Compound, Space group, System, experiment, Method, Remark, Result
rhombohedral gallium fluoride, -, -, -, PBEsol, -, CBM effective mass 0.50 m_0
RhPt, R-3m, -4.5% isotropic strain within the (10-10) plane, -, PBEsol, -, out-of-plane strain normal to (10-10) 5.497 %
LaSbV2O8, I-4m2, -, -, PBE+U, -, atomic volume 15 Å^3/atom
rock-salt sodium bromide, Fm-3m, -, "volume = 26.65 Å³/atom (305 K, diffraction)", PBE, -, atomic volume 27 Å^3/atom
zinc-blende InP, F-43m, +1% biaxial strain in the (001) plane, "unstrained InP (sphalerite, F-43m): band gap = 1.35 eV (at Γ)", mBJ, -, calculated E_gap 1.3 eV
thortveitite-type indium disilicate, -, -, -, SCAN, doubtful, direction-averaged hole mass mh (harmonic mean) 2.238 m_0
Sr2IrPdO6, I4/m, -, -, LDA, -, calculated E_gap 0.0 eV
cubic perovskite KZnF3, Pm-3m, -, "a = 4.06 Å (perovskite, cubic or pseudocubic cell), density = 4.02 g/cm³ (perovskite)", PBE, -, unit-cell edge length a 4.132 Å; mass per unit volume 3.801 g cm⁻³; average nearest-neighbor distance 2.237 Å